{"formula": "LaRuMnSi2", "sg": "I-4m2, tetragonal", "xc": "DFT (PBEsol)", "cell volume per atom [Å³/atom]": 17.0}
{"formula": "FePd2Zn", "sg": "I4/mmm", "case": "spins 90° spiral", "xc": "DFT (PBEsol)", "net magnetic moment μ [Bohr magnetons per atom]": 0.00}
{"formula": "Bi6Se4S2Te3", "sg": "P-1, triclinic", "xc": "PBE0", "remark": "doubtful: it includes the strain energy of another functional's geometry", "energy difference ΔE with respect to the Cm ordered configuration [meV per atom]": -0.108}
{"formula": "Fe9Co2Mn", "sg": "P4/mmm, tetragonal", "xc": "MEAM (force field)", "Hill shear modulus [GPa]": 78.89, "E_Hill [GPa]": 207.2, "elastic tensor component C11 [GPa]": 330.4, "elastic tensor component C12 [GPa]": 69.02, "elastic tensor component C13 [GPa]": 155.4, "elastic tensor component C33 [GPa]": 244.3}
{"formula": "WAu4", "sg": "I4/mmm", "xc": "SevenNet-l3i5 (machine-learned potential)", "remark": "doubtful: it relaxed to a cell whose proportions differ from the given one's by over 8%", "elastic tensor component C11 [GPa]": 257.8, "elastic tensor component C12 [GPa]": 126.3, "elastic tensor component C13 [GPa]": 117.6, "elastic tensor component C33 [GPa]": 136.9, "elastic tensor component C44 [GPa]": -3.02}
{"formula": "WV2SnS8", "sg": "P2/m, monoclinic", "xc": "optB86b-vdW", "net magnetic moment μ [Bohr magnetons per atom]": 0.16}
{"formula": "Hf2AlO", "sg": "P63/mmc", "xc": "HISS", "calculated energy band gap [eV]": 0.00}
{"formula": "FePtSb6", "sg": "C2/m, monoclinic", "xc": "r2SCAN meta-GGA", "remark": "doubtful: the gap is so narrow that the bands may be inverted", "harmonic mean of the directional hole effective masses [m_e]": 0.059}
{"formula": "C24H14N2O2Se2", "sg": "P21/c", "xc": "rVV10", "minimum optical phonon frequency ω_min at the Γ point (imaginary modes negative) [1/cm]": 21.65}
{"formula": "Ta2Nb2GeP7", "sg": "P1, triclinic", "xc": "PET-OMat-S (machine-learned potential)", "Hill shear modulus [GPa]": 73.26, "E_Hill [GPa]": 185.7, "ν_VRH": 0.268, "polycrystalline longitudinal elastic wave velocity v_l [km s⁻¹]": 5.738, "transverse acoustic velocity v_T in polycrystalline form [km s⁻¹]": 3.233, "Debye temperature from elastic wave velocities [K]": 420.4}
{"formula": "HfTiN", "sg": "P4/nmm, tetragonal", "xc": "PET-OMat-S (machine-learned potential)", "elastic tensor component C44 [GPa]": 119.2, "ν_VRH": 0.239, "polycrystalline longitudinal elastic wave velocity v_l [km s⁻¹]": 5.725, "transverse acoustic velocity v_T in polycrystalline form [km s⁻¹]": 3.352, "Debye temperature from elastic wave velocities [K]": 461.7}
{"formula": "WMoPt2", "sg": "P4/mmm", "xc": "DFT (PBEsol)", "bulk modulus B [GPa]": 314}
{"formula": "Pb7SnS6Se2", "sg": "C2/m", "case": "-1.5% biaxial strain in the (100) plane", "xc": "r2SCAN meta-GGA", "cell volume per atom [Å³/atom]": 26.7}
{"formula": "HfMoSi3C5", "sg": "P3m1, trigonal", "xc": "DFT (PBEsol)", "cell volume per atom [Å³/atom]": 11.8}
{"formula": "ZnNbVO6", "sg": "Cm, monoclinic", "xc": "M08-HX", "calculated E_g^dir [eV]": 7.431}
{"formula": "CdGeAs2", "sg": "P-4m2, tetragonal", "xc": "DFT (PBEsol)", "cell volume per atom [Å³/atom]": 25.2}
{"formula": "demicheleite-(Br) (BiSBr)", "sg": "Pnma", "xc": "GLLB-SC", "harmonic mean of the directional hole effective masses [m_e]": 0.922}
{"formula": "BaAgCuSb2", "sg": "P4/nmm, tetragonal", "xc": "HSE06 hybrid DFT", "cell volume per atom [Å³/atom]": 25.3}
{"formula": "CuZnAlSe3", "sg": "Cm, monoclinic", "xc": "SevenNet-l3i5 (machine-learned potential)", "remark": "without LO-TO splitting", "highest-frequency Γ mode without LO–TO splitting [1/cm]": 353}
{"formula": "ordered TiIn0.5Al0.5", "sg": "P4/mmm, tetragonal", "xc": "DFT (PBEsol)", "formation energy per atom [eV per atom]": -0.32}
{"formula": "KTlI2", "sg": "R-3m", "case": "at 4 GPa", "xc": "GLLB-SC", "harmonic mean of the directional hole effective masses [m_e]": 0.734}
{"formula": "EuCa6", "sg": "R-3, rhombohedral", "case": "+2.4% biaxial strain in the (0001) plane, other dimensions held", "xc": "DFT (PBEsol)", "remark": "doubtful: the average over energy may be far from the value at the Fermi level itself, and can even change the other way", "near-Fermi-level density of states (DOS, window half-width ≈ 0.2 eV) [states/eV per atom]": 1.429}
{"formula": "Al2SSeTe", "sg": "Cm, monoclinic", "xc": "HSE06 hybrid DFT", "cell volume per atom [Å³/atom]": 26.8}
{"formula": "ordered Bi2S0.5Se0.5Te2", "sg": "R3m, rhombohedral", "case": "+2% uniaxial strain along [11-20]", "xc": "r2SCAN+rVV10", "strain energy E_s [meV per atom]": 2.219, "uniaxial stress (tension positive) [GPa]": 1.113}
{"formula": "chalcopyrite CuBSe2", "sg": "I-42d, tetragonal", "case": "-1.5% biaxial strain in the (001) plane", "xc": "PET-MAD-S 1.6+D3(BJ) (machine-learned potential)", "cell volume per atom [Å³/atom]": 16.4}
{"formula": "Sc2CrAu9", "sg": "P4/mmm, tetragonal", "xc": "PET-OMat-S (machine-learned potential)", "minimum optical phonon frequency ω_min at the Γ point (imaginary modes negative) [1/cm]": 32.07}
{"formula": "MgTiS3", "sg": "C2/c, monoclinic", "xc": "DFT (PBEsol)", "remark": "doubtful", "harmonic mean of the directional hole effective masses [m_e]": 1.788}
{"formula": "Cr2FeN", "sg": "P63/mmc", "xc": "DFT-LDA", "minimum optical phonon frequency ω_min at the Γ point (imaginary modes negative) [1/cm]": 80.27}
{"formula": "ordered YLiSe0.75S0.25Te", "sg": "Pm, monoclinic", "xc": "DFT (PBEsol)", "harmonic mean of the directional hole effective masses [m_e]": 0.547}
{"formula": "ordered Hf0.75Ti0.25S2", "case": "two-dimensional crystal, +1.5% biaxial strain in its plane", "xc": "HISS", "electron affinity χ [eV]": 5.28}
{"formula": "chalcostibite CuSbS2", "sg": "Pnma, orthorhombic", "xc": "HSE06+D3", "calculated energy band gap [eV]": 1.78, "lab value": "band gap = 1.4 eV (powder, diffuse reflectance)"}
{"formula": "NpCuPO", "sg": "P4/nmm, tetragonal", "case": "+2.4% uniaxial strain along [001], other dimensions held", "xc": "r2SCAN meta-GGA", "near-Fermi-level density of states (DOS, window half-width ≈ 0.2 eV) [states/eV per atom]": 0.938, "spin polarisation of the electronic states near the Fermi level [%]": 86.97, "highest spin magnetic moment among all atomic sites [μ_B]": 2.889, "strain energy E_s [meV per atom]": 4.509, "uniaxial stress (tension positive) [GPa]": 3.807}